Simulation summary

formula  space group  case  method  remark  cell volume per atom [Å³/atom]  experimental value
Zn3CdHg2S6  P1  -  DFT-PBEsol  -  21.9  -
Na2ZnTiTe4  I-4  -  PET-OMat-S (machine-learned potential)  -  36.1  -
ZrCoSi  Pnma  -1.2% equibiaxial strain in (010)  hybrid DFT (HSE06)  -  14.3  -
RuWMoO8  Cm  -0.75% equibiaxial strain in (100)  MACE-MPA-0 (machine-learned potential)  -  13.9  -
Mn6Cu2In  Immm  -  hybrid DFT (HSE06)  not the ground state; doubtful  11.9  -
InSiTe3  P-31m  -  SevenNet-0+D3(BJ) (machine-learned potential)  -  29.8  -
niobium monosulfide  P-6m2  uniaxial strain ∥ [1-100]: -0.75%  SCAN+rVV10  -  15.4  unstrained NbS (P-6m2): volume 15.55 Å³/atom (diffraction)
VWMoMn  P42/mmc  uniaxial strain ∥ [001]: +0.5%  DFT-PBEsol  -  13.6  -
C8H16N2O8S2  P-1  -  HSE06+D3  -  9.1  volume 9.32 Å³/atom (295 K, diffraction)
CH6BF4N3  R3m  at 1 GPa  PET-OMat-S+D3(BJ) (machine-learned potential)  -  8.7  CH6BF4N3 (R3m) at ambient pressure: volume 9.73 Å³/atom (diffraction)
Cs2NaFeBr6  Fm-3m  -  M06-SX  not the ground state  32.7  -
Rb3NiH6  Fm-3m  -  mBEEF  -  17.0  -